Simulation summary

With PBE+D3(BJ), we obtain for ordered In0.5Al0.5Sb (P-4m2) (uniaxially strained by +0.5% along [100]) an electron effective mass of 0.04 electron masses.
Calculations on CSi2O6 (C222) with r²SCAN yield an electron effective mass of 0.54 electron masses.
Calculations on cubic RbMgF3 with GW (G0W0@PBE) yield a calculated smallest direct gap of 11.02 eV.
With GLLB-SC, we obtain for ScTlMo2O8 (P-3m1) (+2.4% uniaxial strain along [0001]) (remark: doubtful) an electron effective mass of 1.91 electron masses.
With r²SCAN, we obtain for zinc-blende GaSb (F-43m) a Poisson's ratio (Hill average) of 0.245, a Vickers hardness (empirical estimate) of 4.810 GPa, a longitudinal speed of sound in a polycrystal of 4.137 km/s, a transverse speed of sound in a polycrystal of 2.404 km/s and an elastic Debye temperature of 259.0 K. Experiment gives it a Poisson's ratio of 0.248 (isotropic average of measured elastic constants), a microindentation hardness of 469 kgf/mm², a longitudinal speed of sound of 4.3 km/s, a transverse speed of sound of 2.52 km/s and a Debye temperature of 266 K.
Calculations on tantalum iridium silicide (TaIrSi2) (Pmn21) with PET-MAD-S 1.6 (machine-learned potential) yield a formation energy of -0.41 eV per atom.
With PBE+U, we obtain for rubidium potassium manganese oxide (Rb2KMnO3) (C2/m) a volume of 20.4 Å³ per atom.
With WC, we obtain for AgBiS2 (R-3m) (+3.6% uniaxial strain along [11-20]) (remark: without LO-TO splitting) a highest zone-center phonon of 254 cm⁻¹.
Calculations on CoPt3Ni2 intermetallic (C2/m) ((001)-plane biaxial strain: -1.5%) with EAM (force field) yield an energy relative to the unstrained cell of 4.135 meV/atom and a mean in-plane stress, positive in tension of -3.514 GPa.
Calculations on ZrSnS2Se2 (P3m1) with LAK yield a calculated band gap of 0.98 eV.
With GLLB-SC, we obtain for ordered Ge0.5Si0.5O2 (C2) (remark: doubtful) a hole mass (harmonic mean over directions) of 4.597 m_e.
Calculations on ordered W0.5Mo0.5O3 (Imma) (external pressure of 1.5 GPa) with PBEsol yield a volume of 13.8 Å³ per atom.
Calculations on ordered Si0.5Sn0.5 (Pmma) ((100)-plane biaxial strain: -2.4%) with PET-MAD-S 1.6 (machine-learned potential) yield a lowest optical phonon at the zone centre (negative if imaginary) of 71.50 cm⁻¹.
Calculations on ordered In0.5Ga0.5S (P-6m2) with PBE+D3(BJ) yield a formation energy of -0.63 eV per atom.
With r2SCAN+D3(BJ), we obtain for GaB3N3P (P3m1) a density of 2.779 g/cm³, a mean distance to the nearest neighbour of 1.684 Å, a lattice constant a of 2.875 Å, a lattice constant c of 14.62 Å and a mean distance from the Ga site to its 3 nearest neighbours of 1.716 Å.
Calculations on wurtzite GaP (P63mc) (+1% uniaxial strain along [11-20]) with GFN1-xTB (tight binding) yield an energy relative to the unstrained cell of 0.714 meV/atom and a uniaxial stress, positive in tension of 1.021 GPa.
With PBEsol, we obtain for In4Al2P3As3 (Pmm2) a lattice constant a of 4.123 Å, a lattice constant b of 4.141 Å, a lattice constant c of 17.50 Å, a density of 4.617 g/cm³ and a mean distance to the nearest neighbour of 2.497 Å.
Calculations on Mg2ZnO3 (P-3m1) (+3% uniaxial strain along [0001], other dimensions held) with LDA yield a hole mass (harmonic mean over directions) of 1.056 m_e.
With LDA, we obtain for Si2CGe (P3m1) (uniaxially strained by -1.5% along [0001]) a calculated band gap of 0.00 eV.
Calculations on Na3HI2 (P4/mmm) with LDA yield a volume of 29.5 Å³ per atom.
Calculations on FeCo2Ni intermetallic (P-6m2) with PBEsol yield a lattice constant a of 2.454 Å, a lattice constant c of 8.086 Å, a density of 9.154 g/cm³ and a mean distance to the nearest neighbour of 2.450 Å.
With SevenNet-0 (machine-learned potential), we obtain for Zr2NTe (P4/mmm) a formation energy of -0.33 eV per atom.
Calculations on nickel vanadium fluoride (NiVF5) (C2/c) with r²SCAN yield a magnetic moment of 0.57 μB per atom.
Calculations on fluorite-type CoSi2 (Fm-3m) with PBE yield an elastic constant C44 of 85.09 GPa, a Poisson's ratio (Hill average) of 0.339, a longitudinal speed of sound in a polycrystal of 7.331 km/s, a transverse speed of sound in a polycrystal of 3.621 km/s and an elastic Debye temperature of 515.8 K. In the lab, it shows a C44 of 84 GPa (single crystal, 298 K, ultrasonic) and a Debye temperature of 520 K (calorimetric, low-temperature specific heat).